| crystal | space group | system | theory | volume [Å³ per atom] | measured |
|---|---|---|---|---|---|
| GaAlSb₂ | No. 115 | - | PET-OMat-S+D3(BJ) (machine-learned potential) | 29.0 | - |
| wurtzite SiC | - | - | DFT (PBEsol) | 10.3 | volume = 10.34 Å³/atom (diffraction) |
| GeSi₃ | No. 115 | -1.6% biaxial strain in the (001) plane | GFN1-xTB (tight binding) | 22.2 | - |
| Nb₃Sb | No. 223 | -2.4% uniaxial strain along [001] | PET-MAD-S 1.6 (machine-learned potential) | 18.3 | unstrained Nb3Sb (Pm-3n): volume = 18.24 Å³/atom (diffraction) |